DFT results

When PdAlSn (R3m) is calculated with r²SCAN, the E_f is -0.22 eV atom⁻¹.

We ran HSE06 on Ti6Sb2O (C2/m) and found that its electronic DOS in a window of about ±0.2 eV centered on the Fermi energy is 0.573 states/eV per atom.

We ran HSEsol+SOC on TaSe₂ (tantalum diselenide) (Fmm2, #42) (biaxially strained by +2% in the (010) plane) and found that its calculated bandgap energy is 0.00 eV. In the lab, unstrained TaSe2 (phase not stated) shows a band gap of 0 eV (a metal, no gap).

We ran r2SCAN+D3(BJ) on VSn₂S₆ (C2/m, #12) and found that its unit-cell edge length a is 13.13 Å, its unit-cell edge length b is 3.540 Å, its lattice parameter c is 8.616 Å, its mass per unit volume is 4.126 g/cm3, its mean nearest-neighbor separation is 2.468 Å and its angle between the a and c axes of the conventional cell is 105.0 deg.

When Ni3Se4 (Fd-3m) (+0.5% biaxial strain in the (001) plane) is calculated with HSE06, the calculated bandgap energy is 0.00 eV. Measurements on unstrained Ni3Se4 (C2/m) find a band gap of 0 eV (metallic, no gap).

When InGa₅P₃As₃ (Pmm2, #25) is calculated with SevenNet-0 (machine-learned potential), the elastic Debye temperature θ_D is 287.7 K.

When La₁₂AlSn₃ (P4/mmm, #123) is calculated with r²SCAN, the electronic DOS in a window of about ±0.4 eV centered on the Fermi energy is 1.156 states/eV per atom.

We ran PBEsol on BaLi₂GeS₄ (I4̄2m, #121) and found that its volume per atom is 21.8 Å^3/atom.

When Pt₂GeSn (Fdd2, #43) is calculated with LDA (remark: doubtful: it includes the strain energy of another functional's geometry), the E_f is -0.53 eV atom⁻¹.

When BaSr₂Lu₂O₆ (I4/mmm, #139) is calculated with r2SCAN+D3(BJ)-ATM, the electron effective mass m* is 1.12 m₀.

We ran vdW-DF3-opt2 on LaZr (Pm-3m) (remark: doubtful) and found that its electronic DOS in a window of about ±0.2 eV centered on the Fermi energy is 1.464 states/eV per atom and its mean magnitude of the group velocity on the Fermi surface is 3.118 10⁵ m/s.

When Ta₄VCr₅ (P4/mmm, #123) is calculated with PBEsol, the lowest zone-centre optic mode frequency (negative when imaginary) is 36.15 cm^-1.

When LuV₄Cu₃O₁₂ (Im3̄, #204) is calculated with PET-OMat-S (machine-learned potential), the volume per atom is 10.1 Å^3/atom.

When YPd6Sb (P4/mmm) (+1.2% uniaxial strain along [001]) is calculated with r²SCAN, the volume per atom is 16.8 Å^3/atom.

When cinnabar-type mercury selenide (P3₂21, #154) (1 GPa) is calculated with GW (G0W0 from PBE), the calculated bandgap energy is 1.22 eV. When HgSe (F-43m) at ambient pressure is measured, the band gap is 0.0 eV (zero-gap material).

We ran HSE06 on chalcopyrite copper aluminum diselenide (I4̄2d, #122) and found that its calculated direct gap E_g,dir is 2.303 eV and its reciprocal of the direction-averaged inverse hole effective mass is 0.476 m₀. When it is measured, the band gap is 2.7 eV.

We ran PBEsol on ZnSe (zinc selenide) (I4̄3m, #217) and found that its median energy of optical transitions is 5.095 eV.

We ran EAM (force field) on Fe₆Co₂Pt₃Ni (Amm2, #38) (biaxially strained by +0.75% in the (100) plane) and found that its volume per atom is 12.0 Å^3/atom.

We ran PET-OMat-S (machine-learned potential) on Sn₃ZnS₄ (Pm3̄m, #221) and found that its E_f is -0.36 eV atom⁻¹.

When Bi₂SbGaSe₆ (R3m, #160) is calculated with r2SCAN+D3(BJ), the mass per unit volume is 6.750 g/cm3, the mean nearest-neighbor separation is 2.787 Å, the unit-cell edge length a is 4.003 Å, the lattice parameter c is 57.60 Å and the avg. 1NN shell distance (Se site) is 2.862 Å.

We ran r²SCAN on Ni₂PtCu₄Al₃ (P3m1, #156) and found that its unit-cell edge length a is 4.024 Å, its lattice parameter c is 9.874 Å, its mass per unit volume is 7.768 g/cm3, its mean nearest-neighbor separation is 2.398 Å, its min. Pt–1NN distance is 2.542 Å and its largest Pt–ligand distance in the first coordination shell is 2.911 Å.

When PtPd₂Cu₉ (I4/mmm, #139) (ordering with I4/mmm symmetry, 67% of pairs unlike) is calculated with MACE-MPA-0 (machine-learned potential), the volume per atom is 12.9 Å^3/atom.

We ran HSE06 on L12 TiPt3 (Pm-3m) (+1% uniaxial strain along [001]) and found that its mean magnitude of the group velocity on the Fermi surface is 3.602 10⁵ m/s, its strain energy E_s is 1.016 meV per atom and its uniaxial stress σ (positive in tension) is 2.311 GPa.

When MgHg₂S₂Se (Cmc2₁, #36) is calculated with PET-OMat-S (machine-learned potential), the E_f is -0.53 eV atom⁻¹.